First-principles data

| Compound | Symmetry | System | measured | Theory | Calculated energy band gap [eV] |
|---|---|---|---|---|---|
| GaInSb2 | Pmn21, orthorhombic | - | Ga0.5In0.5Sb (alloy, F-43m): band gap 0.34 eV | HSE06 hybrid DFT | 0.32 |
| In2Ag2Se3Te | C2, monoclinic | - | - | HSE06 hybrid DFT | 0.94 |
| NbAuLi | Cmme | - | - | HISS | 0.00 |
| Zr3Zn | P63/mmc, hexagonal | on the lattice of MgZr3 | - | HSE06 hybrid DFT | 0.00 |
| Cu2Ni2Ge | P-3m1, trigonal | on the lattice of Ni2Zn2Ge | - | HSE06 hybrid DFT | 0.00 |
| Al2VHf3C2 | P3m1, trigonal | - | - | HSE12 | 0.00 |
| Ba2Zn2GeSn | P-6m2, hexagonal | - | - | PBEsol+D3(BJ) | 0.00 |
| Al3Ga2In2As7 | R3m, rhombohedral | - | - | r2SCANh | 1.27 |
| alpha-stannous sulfide | - | at 4 GPa | SnS (herzenbergite, Pnma) at ambient pressure: band gap 1.1 eV (indirect) | HSE06 hybrid DFT | 0.84 |
| ZnCd2MgTe4 | I-4, tetragonal | - | - | HSE06 hybrid DFT | 2.07 |
| Al2In2NAs3 | Cm, monoclinic | - | - | HSE06 hybrid DFT | 0.00 |
| AlGa3AsSb3 | Pmm2, orthorhombic | -2.4% biaxial strain in the (100) plane | - | SCAN0 | 1.68 |
| Sn2TiS3Se3 | P3m1, trigonal | - | - | B1WC | 1.02 |
| zinc silicon nitride (ZnSiN2) | R3m, rhombohedral | - | - | HSE06 hybrid DFT | 2.02 |
| Pb3Sn2Si3 | Cmm2, orthorhombic | +0.5% biaxial strain in the (001) plane | - | HSE06 hybrid DFT | 0.00 |
| Hf2TiGeO8 | Cmmm | - | - | DD-PBE0 | 3.62 |
| Cu7Pd | Fm-3m, cubic | - | - | HSE06 hybrid DFT | 0.00 |
| AcSCl | F-43m, cubic | -1% biaxial strain in the (111) plane | - | HSE06 hybrid DFT | 4.76 |
| Mg4SSe3 | Pm-3m, cubic | at 3 GPa | - | HSE06 hybrid DFT | 2.88 |
| PdAg | P-6m2 | - | - | HSE06 hybrid DFT | 0.00 |
| Sc3HfZr2Ni6 | C2/m | +2% biaxial strain in the (001) plane, other dimensions held | - | r2SCAN meta-GGA | 0.00 |
| AlGa3P2As2 | Pmm2, orthorhombic | at 1.5 GPa | - | HSE06 hybrid DFT | 1.85 |
| SnTiPtSe6 | R3 | - | - | MS-PBEl | 0.35 |
| LiGeNO | R3m, rhombohedral | - | - | r2SCANh | 3.83 |
| Ca2Ba2SiGeSe8 | Pm, monoclinic | on the lattice of Ba2Ca2SiGeS8 | - | DFT (PBEsol) | 1.18 |
| C54 TiSi2 | Fddd | +1.6% biaxial strain in the (100) plane | unstrained TiSi2 (Fddd): band gap 0 eV (a metal, no gap) | r2SCAN+rVV10 | 0.00 |
| carborundum (SiC) | P42/mnm, tetragonal | -1% uniaxial strain along [100] | unstrained SiC (6H, P63mc): band gap 3.02 eV (298 K) | HSE06 hybrid DFT | 3.03 |
| NiRhW2 | Pmm2, orthorhombic | - | - | DFT-LDA | 0.00 |
| InB4P3As2 | R3m, rhombohedral | at 6 GPa | - | HSE06 hybrid DFT | 0.00 |
| Ga7P2Bi2Sb3 | R3m | - | - | mTASK | 0.00 |
| Sc2BAlN4 | P3m1 | - | - | rSCAN | 2.85 |
| Li3KO2 | Pn-3m, cubic | - | - | HSE06 hybrid DFT | 3.96 |